r²SCAN predicts that rhombohedral Hf₂Cr₃Pt in No. 166 has a ρ of 12.90 g/cm3, a mean distance to the closest neighbouring atom of 2.623 Å, a unit cell dimension a of 4.895 Å, a lattice parameter c of 13.17 Å and a ⟨d⟩ from the Cr site to its 6 NNs of 2.502 Å.
GGA-PBEsol predicts that trigonal Pt₂LiB in No. 164 has a ρ of 12.72 g/cm3, a mean distance to the closest neighbouring atom of 2.297 Å, a unit cell dimension a of 3.007 Å, a lattice parameter c of 6.798 Å and a ⟨d⟩ from the Li site to its 6 NNs of 2.758 Å.
r²SCAN gives tetragonal ZrTa₂W₃ in No. 123 a ρ of 15.93 g/cm3, a mean distance to the closest neighbouring atom of 2.799 Å, a unit cell dimension a of 3.251 Å, a lattice parameter c of 9.906 Å and an average distance from the W site to its first coordination shell of 2.990 Å.
r²SCAN predicts that orthorhombic SrCaMgAsP in No. 36 has a ρ of 3.341 g/cm3, a mean distance to the closest neighbouring atom of 2.790 Å, a unit cell dimension a of 4.339 Å, a b-axis length of 16.95 Å, a lattice parameter c of 6.972 Å and a ⟨d⟩ from the P site to its 8 NNs of 2.970 Å.
r²SCAN gives cubic LiScIrAs in No. 216 a ρ of 8.865 g/cm3, a mean distance to the closest neighbouring atom of 2.687 Å, a unit cell dimension a of 6.206 Å and a ⟨d⟩ from the As site to its 8 NNs of 2.687 Å.
r²SCAN gives cubic RuAg in No. 221 a ρ of 11.36 g/cm3, a mean distance to the closest neighbouring atom of 2.707 Å, a unit cell dimension a of 3.126 Å and a ⟨d⟩ from the Ag site to its 8 NNs of 2.707 Å.
r²SCAN gives monoclinic Ba₂Nb₂O₇ in No. 12 (at 12 GPa) a ρ of 6.045 g/cm3, a mean distance to the closest neighbouring atom of 1.961 Å, a shortest bond length from O to its first coordination sphere of 1.816 Å, a maximum distance from O to its first-shell neighbors of 2.008 Å and a ΔV/V of -29.98 %.
r²SCAN predicts that rhombohedral MgSn₂Zn₂O₅ in No. 160 has a ρ of 5.494 g/cm3, a mean distance to the closest neighbouring atom of 2.029 Å, a unit cell dimension a of 3.277 Å, a lattice parameter c of 46.06 Å and a ⟨d⟩ from the Sn site to its 4 NNs of 2.346 Å.
r²SCAN gives trigonal In₆P₂As₃Sb in No. 156 a ρ of 5.303 g/cm3, a mean distance to the closest neighbouring atom of 2.622 Å, a unit cell dimension a of 4.312 Å, a lattice parameter c of 21.34 Å and a ⟨d⟩ from the In site to its 4 NNs of 2.652 Å.
GGA-PBEsol predicts that hexagonal SrSb in No. 194 has a ρ of 4.814 g/cm3, a mean distance to the closest neighbouring atom of 3.302 Å, a unit cell dimension a of 5.059 Å, a lattice parameter c of 6.517 Å and a ⟨d⟩ from the Sr site to its 6 NNs of 3.345 Å.
r²SCAN gives tetragonal SrGa₄ in No. 139 a ρ of 5.810 g/cm3, a mean distance to the closest neighbouring atom of 2.731 Å, a unit cell dimension a of 4.430 Å, a lattice parameter c of 10.68 Å and an average distance from the Ga site to its first coordination shell of 2.614 Å. Experiment gives it a = 4.447, c = 10.73 Å (120 K, diffraction).
r²SCAN predicts that La2Rh2AlSi in P4mm has a ρ of 6.744 g/cm3, a mean distance to the closest neighbouring atom of 2.677 Å, a unit cell dimension a of 4.217 Å, a lattice parameter c of 7.459 Å and a ⟨d⟩ from the Rh site to its 4 NNs of 2.465 Å.
GGA-PBEsol gives orthorhombic HgPbS in No. 31 a ρ of 8.486 g/cm3, a mean distance to the closest neighbouring atom of 2.782 Å, a unit cell dimension a of 4.078 Å, a b-axis length of 7.303 Å, a lattice parameter c of 5.781 Å and a ⟨d⟩ from the Pb site to its 3 NNs of 2.795 Å.
rVV10 predicts that trigonal WTa₂S₅Te in No. 156 has a ρ of 7.495 g/cm3, a mean distance to the closest neighbouring atom of 2.519 Å, a unit cell dimension a of 3.361 Å, a lattice parameter c of 18.88 Å and a ⟨d⟩ from the Ta site to its 6 NNs of 2.573 Å.
r²SCAN predicts that Y2C in P63/mmc has a ρ of 4.515 g/cm3, a mean distance to the closest neighbouring atom of 2.474 Å, a unit cell dimension a of 3.589 Å, a lattice parameter c of 12.52 Å and a shortest distance between yttrium and a neighbouring atom of 2.474 Å.
r²SCAN predicts that Mg2Sc2Cu in I4/mmm (-1% uniaxial strain along [100]) has a ρ of 3.254 g/cm3, a mean distance to the closest neighbouring atom of 2.905 Å, a shortest bond length from Mg to its first coordination sphere of 3.089 Å and a maximum distance from Mg to its first-shell neighbors of 3.273 Å.
HSE06 predicts that rhombohedral Y₂Ga₂AlAs₅ in No. 160 has a ρ of 4.417 g/cm3, a mean distance to the closest neighbouring atom of 2.530 Å, a unit cell dimension a of 4.167 Å, a lattice parameter c of 53.93 Å and an average distance from the As site to its first coordination shell of 2.594 Å.
rVV10 gives Zr3STe5 in P3m1 a ρ of 5.808 g/cm3, a mean distance to the closest neighbouring atom of 2.860 Å, a unit cell dimension a of 3.958 Å, a lattice parameter c of 19.89 Å and an average distance from the Zr site to its first coordination shell of 2.863 Å.
r²SCAN predicts that monoclinic SnSi₅ in No. 10 has a ρ of 3.233 g/cm3, a mean distance to the closest neighbouring atom of 2.393 Å, a unit cell dimension a of 5.612 Å, a b-axis length of 3.973 Å, a lattice parameter c of 11.94 Å and a conventional-cell β of 90.19 °.
r²SCAN predicts that LaPtCu4 in F-43m has a ρ of 10.64 g/cm3, a mean distance to the closest neighbouring atom of 2.655 Å, a unit cell dimension a of 7.161 Å and a ⟨d⟩ from the Pt site to its 16 NNs of 2.999 Å.
HSE06 predicts that rhombohedral BaSbO₃ in No. 148 has a ρ of 6.723 g/cm3, a mean distance to the closest neighbouring atom of 2.189 Å, a unit cell dimension a of 5.996 Å, a lattice parameter c of 14.62 Å and a mean nearest-neighbour (NN) distance of antimony for a coordination number of 6 of 2.125 Å.
r²SCAN gives rhombohedral Al₅P₃AsSb in No. 160 a ρ of 3.116 g/cm3, a mean distance to the closest neighbouring atom of 2.412 Å, a unit cell dimension a of 3.995 Å, a lattice parameter c of 49.12 Å and a ⟨d⟩ from the Al site to its 4 NNs of 2.452 Å.
r2SCAN+D3(BJ) predicts that orthorhombic AlIn₃O₄Cl₄ in No. 42 has a ρ of 4.357 g/cm3, a mean distance to the closest neighbouring atom of 2.152 Å, a unit cell dimension a of 6.908 Å, a b-axis length of 7.870 Å, a lattice parameter c of 16.19 Å and a mean nearest-neighbour (NN) distance of indium for a coordination number of 6 of 2.290 Å.
r2SCAN+rVV10 predicts that trigonal VWSe₂Te₂ in No. 156 has a ρ of 7.770 g/cm3, a mean distance to the closest neighbouring atom of 2.583 Å, a unit cell dimension a of 3.441 Å, a lattice parameter c of 13.50 Å and a ⟨d⟩ from the V site to its 6 NNs of 2.594 Å.